Calculated properties

Q: What does r²SCAN+rVV10 give for Ti2Cu5Ni5 (Pmmm) (1 + 1 superlattice)?
A: The N(E) within ~0.4 eV of EF is 0.525 states/eV per atom.

Q: What does r2SCAN give for Y10CP (#166) (superlattice, 1/1 stacking)?
A: The N(E) within ~0.4 eV of EF is 1.205 states/eV per atom.

Task: estimate the r2SCAN result for DyCo2BC (I4mm).
Answer: N(E) within ~0.4 eV of EF 0.583 states/eV per atom, spin polarisation in the vicinity of the Fermi level -36.62 % and maximum local spin moment 4.683 μ_B

Q: What does WC give for NaFeF3 (#63)?
A: The N(E) within ~0.4 eV of EF is 0.528 states/eV per atom, the spin polarisation in the vicinity of the Fermi level is -100 % and the maximum local spin moment is 3.647 μ_B.
Experiment gives NaFeF3 (Pnma) an ordered moment of 4.242 μB (for Fe, powder neutron diffraction).